DFT results

crystal; space group; case; lab value; method; volume [Å³/atom]
C24H15F6O8NS8; P-1; -; -; r2SCAN+D3(BJ); 10.4
C₄H₄N₈O₂; P2₁/c; under 1.5 GPa; C4H4N8O2 (P21/c) at ambient pressure: volume 10.03 Å³/atom (153 K, diffraction); PET-OMAD-S+D3(BJ) (machine-learned potential); 9.0
MgZn₄STe₄; I4̄m2; -; -; DFT-r2SCAN; 27.5
FePd₄Ni₄; I4/mmm; -1.5% isotropic strain within the (110) plane; -; DFT-PBEsol; 12.4
ZnCuSn₂O₆; R3; -; -; DFT-r2SCAN; 11.4
In₂Ga₅PSb₆; R3m; uniaxial [0001] strain of +3.6%; -; DFT-r2SCAN; 30.0
FeMnPtAu5; Pmm2; -; -; DFT-PBEsol; 15.8
Cu₅Ag₅Sn₂; Pmmm; -; -; SevenNet-0 (machine-learned potential); 16.4
CaNiSi2; P63/mmc; -; -; r2SCAN+rVV10; 17.1
Pt₆AgAu; P4/mmm; -; -; DFT-r2SCAN; 15.7
ZrCo₂In; Fm3̄m; -; -; DFT-r2SCAN; 15.3
ScHfZr₆; P6̄m2; -; -; DFT-r2SCAN; 23.4